Simulation summary

Experiment gives Li3N (P6/mmm) a formation enthalpy of -0.427 eV/atom (hexagonal, 298 K). MACE-MPA-0 (a learned potential that was trained on PBE), at its own relaxed structure and not DFT's predicts that alpha-Li3N has an E_form of -0.37 eV atom⁻¹.
Measurements on HgCl2 (Pnma) find a formation enthalpy of -55 kcal/mol, or -0.795 eV/atom (HgCl2 type, 298 K). BLYP predicts that HgCl2 in Pnma (remark: it relaxed far from the starting structure) has an E_form of -0.56 eV atom⁻¹.
r2SCAN+rVV10 gives Pb5Ge3O11 in P3 an E_form of -1.60 eV atom⁻¹.
DFT-LDA predicts that CsSmCdSe3 in Cmcm has an E_form of -1.37 eV atom⁻¹.
As measured, LaFeO3 (Pnma) has a formation enthalpy of -1374 kJ/mol (298 K). vdW-DF3-opt2 gives orthorhombic LaFeO3 in Pnma an E_form of -2.62 eV atom⁻¹.
When Th3Si2 (P4/mbm) is measured, the formation enthalpy is -0.5796 eV/atom (298 K). vdW-DF3-opt2 predicts that Th3Si2 in P4/mbm has an E_form of -0.67 eV atom⁻¹.
r2SCAN, corrected for spin-orbit coupling predicts that Pb4Ga4GeS12 in P-421c has an E_form of -0.69 eV atom⁻¹.
r²SCAN predicts that CrAs in Pnma has an E_form of -0.41 eV atom⁻¹.
r2SCAN+rVV10 gives Na3Sn2ClF6 in R-3c an E_form of -2.61 eV atom⁻¹.
r²SCAN gives CsSc(SeO3)2 in Pnma an E_form of -1.90 eV atom⁻¹.
Experimentally, In4Te3 (Pnnm) has a formation enthalpy of -235.5 kJ/mol (powder, 298.15 K, bomb calorimetry of the reaction with Te to InTe). HSE predicts that In4Te3 in Pnnm has an E_form of -0.37 eV atom⁻¹.
In the lab, AuSe (C2/m) shows a formation enthalpy of -3.9 kJ/mol, or -0.02 eV/atom (β, 298 K). vdW-DF-cx predicts that AuSe in C2/m has an E_form of -0.03 eV atom⁻¹.